Calculations on CaCuGa4 in Cmcm with r2SCAN yield a bulk modulus of 69 GPa. With r2SCAN, we obtain for ytterbium tantalate in P2/c an effective density of valence states at 300 K of 2.5e+20 per cm³, a distance to the next valence band of its spin of 0.00 eV and a distance to the valence top of the other spin of 0.26 eV. Calculations on Tl4RhSbCl12 in P4/mmm with r²SCAN+rVV10 yield a field gradient Vzz (Tl) of 2.61 ×10²¹ V/m², a field gradient's asymmetry (Tl) of 0.81, a field gradient Vzz (Rh) of -1.50 ×10²¹ V/m², a field gradient's asymmetry (Rh) of 0.00, a field gradient Vzz (Sb) of 3.21 ×10²¹ V/m² and a field gradient's asymmetry (Sb) of 0.00. With r2SCAN, we obtain for ceria (cerium dioxide) a gap slope with pressure of 17.4 meV/GPa, a theoretical gap slope with log volume of -3.34 eV, a theoretical least direct gap slope with log volume of -3.54 eV and a hydrostatic bulk modulus of 192 GPa. Experiment gives CeO2 (Fm-3m) a bulk modulus of 202 GPa (cubic fluorite, high-pressure powder XRD). With r2SCAN, we obtain for Ti3NiIr2GaAl2 in Amm2 a colour CIELAB (L*) of 78, a colour CIELAB (a*) of 2, a colour CIELAB (b*) of 0.00 and a colour CIELAB (C*) of 2. With r2SCAN, we obtain for Sc11Fe4 in Fm-3m a nearest neighbours (Sc–Fe) of 2.60 Å. With r2SCAN, we obtain for InLa4Mg3 in R-3m a states at the Fermi level of 1.14 per eV per atom. With r²SCAN+rVV10, we obtain for SrIn2As2 in P63/mmc a bulk modulus of 52 GPa. Calculations on Cu2La3Rh2Si4 in Immm with r2SCAN yield a formation energy of -0.81 eV per atom. With r2SCAN, we obtain for Ag2PtSr8 in C2/m a plasma frequency of 2.17 eV, a rms Fermi velocity of 3.20 ×10⁵ m/s, a resistivity times mean free path of 36.4 ×10⁻¹⁶ Ω m², a lowest plasma frequency of 1.86 eV, a highest plasma frequency of 2.48 eV and a resistivity times mean free path along best axis of 29.3 ×10⁻¹⁶ Ω m². Calculations on RhScZn2 in I4/mmm with r2SCAN yield a permittivity at 633 nm (ε1) of 14 and a permittivity at 633 nm (ε2) of 16. Calculations on O11Se2V2 in C2/c with HSE06 yield a theoretical least direct gap of 3.74 eV and a theoretical band gap with spin-orbit coupling of 3.74 eV. Calculations on Ga4La2Pd3Rh in P-4m2 with r2SCAN yield a mean Bader charge (La) of 1.60 e, a mean Bader charge (Rh) of -0.82 e, a mean Bader charge (Pd) of -1.00 e and a mean Bader charge (Ga) of 0.15 e. With r2SCAN, we obtain for Ga4LaY2 in Immm a unscreened plasma energy of free electrons of 2.84 eV, a least unscreened plasma energy over polarisations of 2.07 eV, a lowest plasmon of 13.34 eV, a plasmonic quality −ε1/ε2 at 633 nm of 0.09, a sunlight absorbed by an opaque piece of 51 % and a daylight through a 10 nm film of 35 %. With r2SCAN, we obtain for Ga7La2Rh in P-4m2 a states at the Fermi level of 0.35 per eV per atom. With r2SCAN, we obtain for COTi2 in I41/amd a permittivity at 633 nm (ε1) of -6.2 and a permittivity at 633 nm (ε2) of 10. Calculations on calcite-type indium borate in R-3c with r2SCAN yield a bulk modulus of 174 GPa. As measured, it has a bulk modulus of 158 GPa (synchrotron powder XRD in a diamond anvil cell at room temperature). Calculations on FeOF in P21 with r²SCAN+U yield a volume of 11.1 Å³ per atom. With r²SCAN+rVV10, we obtain for C8H16CuIN4S2 in C2/c an electrons per atom (filled shells, C 2p) of 2.7, a band centre from the valence band top (filled shells, C 2p) of -6.22 eV, an electrons per atom (filled shells, S 3p) of 4.4, a band centre from the valence band top (filled shells, S 3p) of -2.62 eV, an electrons per atom (filled shells, I 5p) of 5.6 and a band centre from the valence band top (filled shells, I 5p) of -1.78 eV. Calculations on NiP2RuSc in I-4m2 with r2SCAN yield a magnetisation of 0.032 T and a spin polarisation at Fermi level of 7 %. With r²SCAN+rVV10 shifted to the HSE06 gap, we obtain for GaInSeTe in P3m1 a theoretical onset above band gap of 0.02 eV, an onset of direct absorption at 10 per μm of 2.26 eV, a direct absorption at 589 nm of 6.3 per μm and an efficiency of an ideal solar cell 0.5 μm thick by direct absorption of 15.6 %. Calculations on Mo8TaTi3 in Immm with r2SCAN yield a volume of 15.9 Å³ per atom. With r²SCAN+rVV10, we obtain for C12H19Cl3O3Si2 in P-1 a formation energy of -0.37 eV per atom. With r2SCAN, we obtain for Au3Ba2Ga6 in P-62m a permittivity at 633 nm (ε1) of -5.8 and a permittivity at 633 nm (ε2) of 17.